| Compound | Space group | Theory | Result | expt. |
|---|---|---|---|---|
| La3Co7C2 | R-3m | r2SCAN | largest spin moment within a sphere 1.30 μB | - |
| Mn₂Tl₃Cl₇ | I4/mmm, tetragonal | r2SCAN+U+rVV10 | largest spin moment within a sphere 4.42 μB | - |
| VK₂Se₃ | P1̄, triclinic | r2SCAN+rVV10 | largest spin moment within a sphere 0.50 μB | - |
| ZnCuP₄O₁₂ | C2/c, monoclinic | r2SCAN+U | largest spin moment within a sphere 0.80 μB; mean spin splitting in the top 1 eV of filled states 0.023 eV; mean spin splitting in the bottom 1 eV of empty states 0.003 eV; best other order less best altermagnet 0.0 meV per magnetic atom | - |
| V₅S₈ | C2/m, monoclinic | r2SCAN | largest spin moment within a sphere 1.77 μB | ordered moment 1.5 μB (for V, neutron diffraction) |
| Al₁₆Fe₃Y₄ | P4/mmm, tetragonal | r2SCAN | largest spin moment within a sphere 1.84 μB | - |
| Sr3Mn2O6 | I4/mmm | r2SCAN+U | largest spin moment within a sphere 3.11 μB | - |
| PuYK₂Te₄ | P2/m, monoclinic | r2SCAN+rVV10 | largest spin moment within a sphere 4.96 μB | - |